Computed values

Ag₂HgSiSeS₃ in Cm by r²SCAN => mean atomic volume 23.1 Å³ per atom
Hf₂Be₂Ga in P4/mbm by r²SCAN => shear elastic modulus 105 GPa, elastic modulus 248 GPa
Ni₂AlO₄(100) slab in Fd3̄m by r²SCAN => Ead (intact H₂, r2SCAN) -0.11 eV
AgIrTe4 in P2/m by r2SCAN+rVV10 => minimum anti-site pair energy 0.95 eV
hexagonal FeGe(0001) slab in P6/mmm by r²SCAN => WF 5.05 eV
BaPt2S3 in P41212 by r²SCAN => electron effective mass 0.98 m_0
BaV₂O₆ in C222 by HSE => calculated VBM–CBM gap 4.34 eV
Cs₂PtC₂H₂ in C2/m by r²SCAN => calculated min. direct gap 2.13 eV
K₃B₅PO₁₁(OH)₂ in P2/c by r²SCAN => elongation of the equilibrium crystal shape 1.79, equilibrium crystal shape (ECS) flatness 1.33, percentage of total facet area from the dominant form in the equilibrium morphology 40 %, surface energy weighted by Wulff facet area fractions 0.259 J/m², formation energy E_f of 5 nm NPs -2.264 eV per atom, equilibrium crystal shape (ECS) sphericity Ψ 0.80
CuAl2O4 in I41/amd by a search for hops corrected in HSE06 (with a learned potential, which alone relaxed some or all structures) => O vacancy migration barrier for 3D diffusion (HSE06) 1.02 eV
Mg₂GeO₄(100) slab in Fd3̄m by r2SCAN+rVV10 => IP 7.68 eV
CeB₄ in P4/mbm by GGA-PBEsol => formation energy -0.63 eV per atom
Ta₂O₅(010) slab in Pmmn by r²SCAN => Ead (intact H₂, r2SCAN) -0.13 eV
BiMg₂O₂(PO₄) in Cmcm by DD-r2SCANH with spin-orbit coupling => excess of the smallest direct bandgap over the fundamental bandgap at the DD-r2SCANH level 0.00 eV
Pd₃PtAl₃Si in R3 by r²SCAN => K0 180 GPa
InSb by r2SCAN+rVV10 => shear elastic modulus 22 GPa, elastic modulus 58 GPa [observed: shear modulus = 22.1 GPa (isotropic average of measured elastic constants), Young's modulus = 61.9 GPa (zincblende, isotropic polycrystal average)]